DFT results

Q: What does PBEsol+U give for BeMgTe6Zn4 (P3m1)?
A: The cell volume per atom is 27 Å^3/atom.

Task: estimate the PBEsol+D3 result for AlLaS2 (Pmn21).
Answer: computed band gap Eg 1.0 eV

Q: What does GFN1-xTB (tight binding) give for VTi3C2N2 (P4/mmm)?
A: The bulk modulus B0 is 252 GPa.

Task: estimate the PET-OMat-S+D3(BJ) (machine-learned potential) result for Cd2MgS4Zn (P-42m).
Answer: G_Hill 20.37 GPa, VRH Young's modulus 55.12 GPa, highest Γ-point phonon frequency of the simulation cell 349.3 cm⁻¹, ΔH_mix relative to Mg3ZnS4 (P-43m) and Cd3ZnS4 (P-43m) 1.017 meV/atom, Poisson's ratio (Voigt–Reuss–Hill average) 0.353 and longitudinal sound velocity vl (polycrystalline) 4.726 km s⁻¹

Task: estimate the MS-PBEl result for TiHfCr4 (F-43m).
Answer: electronic density of states near the Fermi level (within about 0.2 eV) 0.568 states/eV per atom

Q: What does GGA-PBEsol give for Cu3Nb (Pm-3m)?
A: The electronic density of states near the Fermi level (within about 0.2 eV) is 1.723 states/eV per atom and the avg. Fermi velocity vF is 2.037 10⁵ m/s.

Q: What does HSE06 hybrid DFT give for Sr6SnGeNF (F-43m)?
A: The ΔEf is -1.2 eV atom⁻¹.

Q: What does optB88-vdW give for CaInN (P4/nmm)?
A: The cell volume per atom is 19 Å^3/atom.

Q: What does r2SCAN meta-GGA give for Na3Se4Ta (I-42m)?
A: The cell volume per atom is 32 Å^3/atom.

Task: estimate the DFT-LDA result for CdMgP4Sn2 (I-4).
Answer: cell volume per atom 24 Å^3/atom

Q: What does r2SCAN meta-GGA give for Pb3SSnTe3 (R3m) (under uniaxial strain of -1% in the [0001] direction)?
A: The computed minimum direct energy gap is 0.674 eV.

Task: estimate the HSE06 hybrid DFT result for AlPd2Ta (P4/mmm) (under biaxial strain of +2% in the (001) plane) (remark: without LO-TO splitting).
Answer: highest optical phonon frequency at Γ 280 cm⁻¹

Task: estimate the r2SCAN meta-GGA result for RhIr4Al5 (P4/mmm).
Answer: cell volume per atom 13 Å^3/atom

Task: estimate the r2SCAN-L result for CY3Zn (Pm-3m).
Answer: ΔEf -0.3 eV atom⁻¹

Q: What does BLYP give for PSr2 (Pnnm)?
A: The electronic density of states near the Fermi level (within about 0.2 eV) is 0.992 states/eV per atom.

Q: What does HSE06 hybrid DFT give for KNa3S4Ti (P-43m)?
A: The density ρ is 1.623 g/cc, the average distance from each atom to its closest neighbor is 2.556 Å, the lattice parameter a is 6.625 Å and the mean Na-site bond distance (CN = 4) is 2.728 Å.

Q: What does PBEsol+DMFT give for NbPt3 (Pm-3m) (under biaxial strain of -0.5% in the (001) plane)?
A: The computed band gap Eg is 0.0 eV.

Q: What does r2SCAN meta-GGA give for TaNbPt4Al6 (I4/mmm)?
A: The electronic density of states near the Fermi level (within about 0.4 eV) is 0.319 states/eV per atom.

Task: estimate the GGA-PBEsol result for Mo3PtTa4 (Pmmm).
Answer: transverse acoustic velocity vT in polycrystalline form 2.544 km s⁻¹ and Debye temperature ΘD from the average sound velocity 334.7 K

Q: What does SevenNet-l3i5 (machine-learned potential) give for Cd3SSe3Sn (R3m) (at 1 GPa) (remark: without LO-TO splitting)?
A: The highest optical phonon frequency at Γ is 208 cm⁻¹.

Q: What does PET-OMat-S (machine-learned potential) give for AsBiLi6 (P-6m2)?
A: The cell volume per atom is 19 Å^3/atom.

Task: estimate the PET-OMAD-S+D3(BJ) (machine-learned potential) result for 2H-silver gallium oxide.
Answer: κl,avg (300 K) 22.36 W m⁻¹ K⁻¹, lattice thermal conductivity perpendicular to the c axis at room temperature 22.42 W m⁻¹ K⁻¹, κL along the c axis at room temperature 22.22 W m⁻¹ K⁻¹ and average κL at room temperature (isotopically pure) 22.66 W m⁻¹ K⁻¹

Task: estimate the PET-OMat-S (machine-learned potential) result for SiGeO4 (Cc).
Answer: highest Γ-point phonon frequency of the simulation cell 1074 cm⁻¹ and ΔH_mix relative to GeO2 (Ama2) and SiO2 (Ama2) 14.25 meV/atom

Task: estimate the r2SCAN+SOC result for rhombohedral lanthanum aluminate (shear strain of +0.75% between the [1-100] and [11-20] directions) (remark: doubtful: the cell may not be fully relaxed).
Answer: computed minimum direct energy gap 4.297 eV
In experiments on unstrained LaAlO3 (perovskite, R-3c), the band gap is 5.6 eV.

Q: What does HSE06 hybrid DFT give for Al2Ge2O7 (C2/m)?
A: The computed band gap Eg is 5.7 eV.

Task: estimate the BEEF-vdW result for GeInSbSe (P3m1).
Answer: ΔEf -0.2 eV atom⁻¹

Task: estimate the r2SCAN meta-GGA result for Al2BN3 (Cc) (under biaxial strain of -2% in the (100) plane).
Answer: lowest ω_opt(Γ) (< 0 if imaginary) 256.1 cm⁻¹, mean high-frequency relative permittivity 4.452 and long-wavelength refractive index n∞ averaged over polarisation directions 2.110

Task: estimate the HSE06 hybrid DFT result for Ti2CSi (P63/mmc) (+0.5% biaxial strain in the (0001) plane) (remark: without LO-TO splitting).
Answer: highest optical phonon frequency at Γ 651 cm⁻¹

Task: estimate the GGA-PBEsol result for AsGaSZn (R3m).
Answer: cell volume per atom 21 Å^3/atom

Task: estimate the HSE06 hybrid DFT result for ScAl4P5 (I-4) (on the lattice of ScAl4As5) (remark: without LO-TO splitting).
Answer: highest optical phonon frequency at Γ 370 cm⁻¹

Task: estimate the GGA-PBEsol result for Ga4P4SZn (R3m).
Answer: lowest ω_opt(Γ) (< 0 if imaginary) 54.60 cm⁻¹, mean high-frequency relative permittivity 9.696 and long-wavelength refractive index n∞ averaged over polarisation directions 3.114

Q: What does r2SCAN meta-GGA give for zinc telluride?
A: The cell volume per atom is 29 Å^3/atom.
In the lab, ZnTe (F-43m) shows a volume of 28.22 Å³/atom (diffraction).